Computed values

- HfZrNi2Au (Cmmm): PBEsol volume 15.7 Å³ per atom
- CaMgPH (R-3m), +2% biaxial strain in the (0001) plane: PET-MAD-S 1.6 (machine-learned potential) volume 19.0 Å³ per atom
- K2In (P6/mmm): r2SCAN volume 39.7 Å³ per atom
- LaPdAl (P-6m2): PBEsol volume 22.8 Å³ per atom
- Ga (Pa-3): MACE-MPA-0 (machine-learned potential) volume 19.3 Å³ per atom; vs measured: Ga (Cmcm): volume 18.68 Å³/atom (257 K, diffraction)
- TiZr2Rh4Zn (R-3m): r2SCAN volume 16.0 Å³ per atom
- C4H4N8O2 (P21/c), at 3 GPa: r2SCAN+D4 volume 8.8 Å³ per atom; vs measured: C4H4N8O2 (P21/c) at ambient pressure: volume 10.03 Å³/atom (153 K, diffraction)
- 2H-NbS2 (P63/mmc): rev-vdW-DF2 volume 18.8 Å³ per atom
- LaCdIn (P63mc): PET-MAD-S 1.6 (machine-learned potential) volume 27.5 Å³ per atom
- ordered Sr0.5Ca0.5P2 (C2), at 2 GPa: PBEsol volume 20.5 Å³ per atom
- HfTaC2 (R-3m), -3% biaxial strain in the (10-10) plane: rev-vdW-DF2 volume 11.1 Å³ per atom
- ordered Rb0.8Cs0.2H (R-3m): r2SCAN volume 28.1 Å³ per atom
- NiAgCu2 (P2/m), +2% biaxial strain in the (100) plane: SOGGA volume 12.6 Å³ per atom
- α-Mg2C3, -2% biaxial strain in the (001) plane: rSCAN volume 12.1 Å³ per atom
- Mn5Fe3 (Cmmm): r2SCAN (remark: doubtful) volume 14.0 Å³ per atom
- Ge3Si2C (P3m1): PBEsol volume 18.1 Å³ per atom